Computed values

Compound & Space group & System & Method & Remark & Result & experimental value \\
\hline
ordered CdSe0.5Te0.5 & P3m1 & - & r²SCAN & without LO-TO splitting & highest zone-center phonon 191 cm⁻¹ & - \\
Sc2NbZn & P4/mmm & biaxially strained by -2.4% in the (100) plane & GGA-PBEsol & - & volume 18.3 Å³ per atom & - \\
Pb4SnTe5 & Immm & - & r²SCAN & doubtful & electron effective mass 0.14 electron masses & - \\
TaGaOCl4 & C2 & - & DD-PBE0 & - & theoretical smallest direct gap 3.740 eV & - \\
BaCuAgVS4 & C2 & - & GGA-PBEsol & - & volume 21.4 Å³ per atom & - \\
VCrPt4 & Pmmm & -1.5% strain applied along the [010] axis & HSE & doubtful: the cells may be in different spin or electronic states, so their differences needn't come from the stated change & largest spin moment on one atom 3.369 μB; energy relative to the unstrained cell 1.184 meV/atom; uniaxial stress, positive in tension -1.661 GPa & - \\
ZnPtNi2N & P4/mmm & - & HSE & - & volume 11.3 Å³ per atom & - \\
laitakarite (Bi4Se3) & R-3m & +3% biaxial strain in the (0001) plane & SevenNet-0+D3(BJ) (machine-learned potential) & without LO-TO splitting & highest zone-center phonon 144 cm⁻¹ & - \\
MgTiPtZn & F-43m & - & HSE12s & - & density of states within about 0.2 eV of the Fermi level 0.395 states/eV per atom; mean Fermi velocity 3.724 10⁵ m/s & - \\
TaPO5 & P4/nmm & - & DFT-LDA & - & theoretical band gap 3.85 eV & - \\
BaBiAsO6 & P312 & - & BEEF-vdW & - & volume 16.2 Å³ per atom & - \\
CsCl-type CsI & Pm-3m & - & GGA-PBEsol & - & volume 46.0 Å³ per atom & volume = 47.62 Å³/atom (diffraction) \\